Calculated properties

Calculations on ZrIrCuAl (P4̄3m) with vdW-DF-cx (remark: doubtful: it includes the strain energy of another functional's geometry) yield an enthalpy of formation of -0.57 eV per atom.
Calculations on CaAg₂S₂ (P3̄m1) with r2SCAN meta-GGA yield an enthalpy of formation of -1.04 eV per atom.
Calculations on AuCu₂InSn₄ (P3̄m1) with HSE06 hybrid DFT yield an enthalpy of formation of -0.01 eV per atom.
With BEEF-vdW, we obtain for Cd₅ZnS₂Te₄ (Cm) (remark: doubtful: it includes the strain energy of another functional's geometry) an enthalpy of formation of -0.50 eV per atom.
With r2SCAN meta-GGA, we obtain for Pt₃Cu₂ (R3̄m) an enthalpy of formation of -0.06 eV per atom.
Calculations on CrSn2 (Fddd) with r2SCAN+rVV10 yield an enthalpy of formation of 0.25 eV per atom.
With DFT (PBEsol), we obtain for KMnBiCl₆ (P312) (ferromagnetic order) an enthalpy of formation of -1.28 eV per atom.
Calculations on AgCuZnSiSe₄ (I4̄) with r2SCAN meta-GGA yield an enthalpy of formation of -0.45 eV per atom.
Calculations on Bi6Se4S2Te3 (Cm) with r2SCAN meta-GGA (remark: doubtful: it includes the strain energy of another functional's geometry) yield an enthalpy of formation of -0.33 eV per atom.
Calculations on B3Al4As6Sb (Imm2) with DFT (PBEsol) yield an enthalpy of formation of -0.01 eV per atom.
With DFT (PBEsol), we obtain for ZrV₂CrC₄ (R3m) an enthalpy of formation of -0.39 eV per atom.
With PET-OMat-S (machine-learned potential), we obtain for ordered Mg₀.₅Hg₀.₅S (Cm) an enthalpy of formation of -0.77 eV per atom.
With r2SCAN meta-GGA, we obtain for BaZn₂Bi₂ (I4/mmm) an enthalpy of formation of -0.45 eV per atom.
With r2SCAN meta-GGA, we obtain for MgAlGaHfO₆ (R3) an enthalpy of formation of -3.09 eV per atom.
Calculations on NpC₆ (P4/mmm) with DFT-LDA (remark: not the ground state) yield an enthalpy of formation of 2.11 eV per atom.
Calculations on W₂NbS₆ (P6̄m2) with HSE06+D3(BJ) (remark: doubtful: it includes the strain energy of another functional's geometry) yield an enthalpy of formation of -1.05 eV per atom.
Calculations on InB3SbAs3 (P1) with vdW-DF-cx (remark: doubtful: it includes the strain energy of another functional's geometry) yield an enthalpy of formation of 0.25 eV per atom.
With DFT (PBEsol), we obtain for PbHSeBr (P6₃mc) an enthalpy of formation of -0.47 eV per atom.
Calculations on Zr₅TaSiC₃ (P3m1) with DFT (PBEsol) yield an enthalpy of formation of -0.56 eV per atom.
Calculations on TiNi₃ (I4/mmm) with BEEF-vdW yield an enthalpy of formation of -0.42 eV per atom. When TiNi3 (P63/mmc) is measured, the formation enthalpy is -169 kJ/mol (by direct synthesis calorimetry).
Calculations on TiNi₄Pt₅ (P4/mmm) with mBEEF (remark: doubtful: it includes the strain energy of another functional's geometry) yield an enthalpy of formation of -0.35 eV per atom.
Calculations on ordered CsK₀.₅Rb₀.₅Te₃ (Cm) with PET-OMAD-S (machine-learned potential) yield an enthalpy of formation of -0.72 eV per atom.
With r2SCAN+rVV10, we obtain for HfNbZn6 (P4/mmm) an enthalpy of formation of -0.21 eV per atom.
Calculations on SnO (tin monoxide) (Pmn2₁) with HSE06 hybrid DFT (remark: doubtful: it includes the strain energy of another functional's geometry) yield an enthalpy of formation of -1.16 eV per atom. In the lab, SnO (P4/nmm) shows a formation enthalpy of -68.4 kcal/mol (single crystal, 298 K).